With r2SCAN meta-GGA, we obtain for ScHfAu4 (space group C2/m, #12) a lattice constant a of 9.407 Å, a b-axis lattice constant of 3.551 Å, a cell parameter along the c axis of 7.103 Å, a mass density of 15.29 g/cm³, an average nearest-neighbour interatomic distance of 2.882 Å and a ∠(a, c) of the conventional cell of 112.2 deg.
With r2SCAN meta-GGA, we obtain for S substituting for P in AgIn3P2Te2 (space group P-4m2) (1 in 8) a lattice constant a of 4.354 Å, a cell parameter along the c axis of 12.64 Å, a mean dopant–neighbour distance over the 4 closest atoms of 2.666 Å and a volume change per atom of 1.030 %.
With r2SCAN meta-GGA, we obtain for Rh2In9 (space group P2_1/c, #14) a lattice constant a of 7.030 Å, a b-axis lattice constant of 7.060 Å, a cell parameter along the c axis of 9.729 Å, a mass density of 8.536 g/cm³, an average nearest-neighbour interatomic distance of 2.763 Å and a ∠(a, c) of the conventional cell of 93.04 deg.
With r2SCAN meta-GGA, we obtain for Ni substituting for Pd (site 3 of 3) in vysotskite (PdS) (space group P42/m) (1 in 16) a lattice constant a of 6.459 Å, a cell parameter along the c axis of 6.595 Å, a mean dopant–neighbour distance over the 4 closest atoms of 2.240 Å and a volume change per atom of -1.073 %.
Calculations on HfNbWC3 (space group P3m1, #156) with r2SCAN meta-GGA yield a lattice constant a of 3.175 Å and a cell parameter along the c axis of 7.753 Å.
With HSE06 hybrid DFT, we obtain for CsAuTeSe2 (space group C2/c, #15) a lattice constant a of 6.884 Å, a b-axis lattice constant of 13.88 Å, a cell parameter along the c axis of 8.084 Å, a mass density of 5.488 g/cm³, an average nearest-neighbour interatomic distance of 2.693 Å and a ∠(a, c) of the conventional cell of 105.4 deg.
Calculations on YIn6GaN8 (space group P-42m, #111) with r2SCAN meta-GGA yield a lattice constant a of 4.965 Å and a cell parameter along the c axis of 9.928 Å.
Calculations on CaFe2Si2 (space group I4/mmm, #139) with r2SCAN meta-GGA yield a lattice constant a of 3.851 Å, a cell parameter along the c axis of 10.52 Å, a mass density of 4.428 g/cm³, an average nearest-neighbour interatomic distance of 2.496 Å and a min. internuclear distance of 2.371 Å. Measurements on it find a = 3.939 Å (powder X-ray diffraction).
Calculations on Mn4Co3Ni (space group P4/mmm, #123) with r2SCAN meta-GGA yield a lattice constant a of 2.858 Å, a cell parameter along the c axis of 11.47 Å, a mass density of 8.073 g/cm³, an average nearest-neighbour interatomic distance of 2.472 Å and a min. internuclear distance of 2.465 Å.
With r2SCAN meta-GGA, we obtain for Y6As2Sb3Bi (space group P-1, #2) a lattice constant a of 4.303 Å, a b-axis lattice constant of 8.653 Å and a cell parameter along the c axis of 9.641 Å.
With r2SCAN meta-GGA, we obtain for Pb_{Bi} (site 1 of 2) in rhombohedral BaBiO3 (1 of 6 replaced) a lattice constant a of 6.173 Å, a cell parameter along the c axis of 14.96 Å, a mean dopant–neighbour distance over the 6 closest atoms of 2.185 Å and a volume change per atom of -0.738 %.
Calculations on Cu8Al (space group I4/mmm, #139) with r2SCAN meta-GGA yield a lattice constant a of 7.622 Å, a cell parameter along the c axis of 3.633 Å, a mass density of 8.425 g/cm³, an average nearest-neighbour interatomic distance of 2.530 Å and a min. internuclear distance of 2.523 Å.
With r2SCAN meta-GGA, we obtain for NiSnSb (space group R-3m, #166) a lattice constant a of 4.524 Å, a cell parameter along the c axis of 21.14 Å, a mass density of 7.955 g/cm³, an average nearest-neighbour interatomic distance of 2.670 Å and a min. internuclear distance of 2.657 Å.
With r2SCAN meta-GGA, we obtain for Zr2CoZn (space group P4/mmm, #123) a lattice constant a of 3.254 Å and a cell parameter along the c axis of 6.592 Å.
Calculations on Ti substituting for La in hexagonal La2O3 (space group P-3m1) (1 in 18) with r2SCAN meta-GGA yield a lattice constant a of 3.914 Å, a cell parameter along the c axis of 6.166 Å, a mean dopant–neighbour distance over the 7 closest atoms of 2.542 Å and a volume change per atom of -0.469 %.
Calculations on Au5Cu3Sn8 (space group P-3m1) with r2SCAN meta-GGA yield a lattice constant a of 4.284 Å and a cell parameter along the c axis of 21.39 Å.
Calculations on Br_{S} in CdZn2STe2 (space group Imm2, #44) (1 of 5 replaced) with r2SCAN meta-GGA yield a lattice constant a of 4.315 Å, a b-axis lattice constant of 4.325 Å, a cell parameter along the c axis of 18.16 Å, a mean dopant–neighbour distance over the 4 closest atoms of 2.877 Å and a volume change per atom of 3.188 %.
With r2SCAN meta-GGA, we obtain for Sc4IrNi2 (space group R-3m) a lattice constant a of 4.456 Å and a cell parameter along the c axis of 21.76 Å.
With r2SCAN meta-GGA, we obtain for Y2Sc2CSb2 (space group I4/mmm) a lattice constant a of 4.491 Å, a cell parameter along the c axis of 15.69 Å, a mass density of 5.494 g/cm³, an average nearest-neighbour interatomic distance of 2.573 Å and a min. internuclear distance of 2.245 Å.
Calculations on Fe_{Co} (site 4 of 4) in Nb2Co8NiAl (space group P3m1, #156) (1 of 24 replaced) with DFT (PBEsol) yield a lattice constant a of 4.640 Å, a cell parameter along the c axis of 7.517 Å, a mean dopant–neighbour distance over the 12 closest atoms of 2.527 Å and a volume change per atom of 0.219 %.
Calculations on Ta_{W} in CuWO4 (space group P2_1/c, #14) (1 of 4 replaced) with r2SCAN meta-GGA (remark: not the ground state) yield a lattice constant a of 5.418 Å, a b-axis lattice constant of 4.635 Å, a cell parameter along the c axis of 5.613 Å, a mean dopant–neighbour distance over the 6 closest atoms of 1.989 Å and a volume change per atom of -0.648 %.
With HSE06 hybrid DFT, we obtain for YAgW2O8 (space group C2/m, #12) a lattice constant a of 9.929 Å, a b-axis lattice constant of 10.73 Å and a cell parameter along the c axis of 7.247 Å.
Calculations on Hf4C3O (space group Cmmm, #65) with r2SCAN meta-GGA yield a lattice constant a of 6.551 Å, a b-axis lattice constant of 9.220 Å and a cell parameter along the c axis of 3.261 Å.
With r2SCAN meta-GGA, we obtain for W_{Mo} (site 2 of 2) in Y3MoO6 (space group R-3, #148) (1 of 4 replaced) a lattice constant a of 9.486 Å, a cell parameter along the c axis of 10.88 Å, a mean dopant–neighbour distance over the 6 closest atoms of 2.159 Å and a volume change per atom of -0.026 %.